First-principles data

Task: estimate the optB88-vdW result for orthorhombic Cu2ZnSnS4 (Pmc21) (remark: doubtful: it includes the strain energy of another functional's geometry).
Answer: formation energy -0.54 eV per atom
In the lab, Cu2ZnSnS4 (I-4) shows a formation enthalpy of -468 kJ/mol (at 298 K, by reaction calorimetry from simple sulphides).

Q: What does LDA give for VMnIrCo (Pmmm)?
A: The density of states within about 0.2 eV of the Fermi level is 0.946 states/eV per atom, the mean Fermi velocity is 3.647 10⁵ m/s, the spin polarisation near the Fermi level is -5.22 %, the shear modulus (Hill average) is 160.2 GPa, the Young's modulus (Hill average) is 407.1 GPa and the largest spin moment on one atom is 1.300 μB.

Task: estimate the WC result for rhombohedral SmAlH6 (R-3m).
Answer: calculated band gap 0.00 eV

Task: estimate the RS-DDH result for orthorhombic CBrF3 (Cmc21).
Answer: calculated band gap 9.37 eV

Q: What does DD-RSH-CAM give for tetragonal Al2GeSe (I-42d) (pressurized to 4 GPa)?
A: The calculated smallest direct gap is 1.891 eV.

Task: estimate the PBEsol result for hexagonal CaTl2Bi2 (P63/mmc).
Answer: volume 35.5 Å³ per atom

Q: What does LDA give for orthorhombic Fe3Pt4Ga (Pmmm) (remark: without LO-TO splitting)?
A: The highest zone-center phonon frequency is 248 cm⁻¹.

Task: estimate the MACE-MPA-0 (machine-learned potential) result for CrCo5 (Amm2).
Answer: volume 10.8 Å³ per atom

Q: What does HSE06 give for Co2AlSi (Fm-3m) (spins alternating (110) planes)?
A: The net magnetic moment is 0.00 μB per atom.

Q: What does r2SCAN+D3(BJ) give for monoclinic C8H10Sb2 (P21/c) (remark: without LO-TO splitting)?
A: The highest zone-center phonon frequency is 3057 cm⁻¹.

Task: estimate the EAM (force field) result for monoclinic CoFe8Pd3 (P2/m).
Answer: shear modulus (Hill average) 47.74 GPa, Young's modulus (Hill average) 129.3 GPa, Poisson's ratio (Hill average) 0.354, longitudinal speed of sound in a polycrystal 4.828 km/s, transverse speed of sound in a polycrystal 2.296 km/s and elastic Debye temperature 330.4 K

Task: estimate the r2SCAN result for monoclinic ordered Si1.5Ge0.5C3 (Cm) (uniaxial strain ε = +1.2% along [100]).
Answer: lattice constant a 10.27 Å, lattice constant b 3.013 Å, lattice constant c 7.422 Å, density 3.813 g/cm³, mean distance to the nearest neighbour 1.728 Å and shortest distance from Si to its first shell of neighbours 1.876 Å

Task: estimate the r2SCAN+D3(BJ) result for triclinic C4Br4S3 (P-1).
Answer: mean electron effective mass 1.48 electron masses

Q: What does PET-MAD-S 1.6+D3(BJ) (machine-learned potential) give for rhombohedral C4Si (R3m) (uniaxial strain ε = -2.4% along [0001])?
A: The energy relative to the unstrained cell is 12.91 meV/atom and the uniaxial stress, positive in tension is -23.33 GPa.

Q: What does PET-OMat-S (machine-learned potential) give for cubic Nb2MoAl (Fm-3m) (remark: without LO-TO splitting)?
A: The highest zone-center phonon frequency is 308 cm⁻¹.

Q: What does HLE17 give for tetragonal KAlSe2 (I4/mcm) (+1.2% isotropic strain within the (001) plane)?
A: The hole mass (harmonic mean over directions) is 1.643 m_e and the median energy of the optical transitions is 6.992 eV.

Q: What does PBEsol give for orthorhombic Y2S3 (Fddd) (+1% isotropic strain within the (001) plane)?
A: The mean electron effective mass is 0.44 electron masses.

Task: estimate the MACE-MPA-0 (machine-learned potential) result for cubic Pt (Fm-3m).
Answer: bulk modulus 250 GPa
When Pt (Fm-3m) is measured, the bulk modulus is 276.4 GPa (300 K, isothermal, reduced from shock-wave data).

Q: What does mTASK give for tetragonal MnFeZrGe2 (I-4m2) (pressurized to 6 GPa)?
A: The net magnetic moment is 1.11 μB per atom.

Task: estimate the LDA result for rhombohedral As2O3 (R3m) (uniaxial strain ε = -2% along [1-100]) (remark: doubtful: it relaxed to a cell whose proportions differ from the given one's by over 8%).
Answer: mean electron effective mass 0.46 electron masses

Task: estimate the LDA result for Heusler MnNi2Sb (uniaxial strain ε = +1% along [001]).
Answer: net magnetic moment 1.00 μB per atom
In the lab, unstrained MnNi2Sb (L2_1, Fm-3m) shows a saturation moment per atom of 0.88 μB.

Task: estimate the GW (G₀W₀@LDA) result for α-CsPbCl3 (-3% biaxial strain in (001), no Poisson relaxation).
Answer: calculated band gap 2.60 eV

Task: estimate the HSE06 result for tetragonal Ti8Fe6IrPt (I4/mmm).
Answer: volume 13.2 Å³ per atom

Q: What does PBEsol give for rhombohedral ordered AlAs0.875Sb0.125 (R3)?
A: The formation energy is -0.26 eV per atom.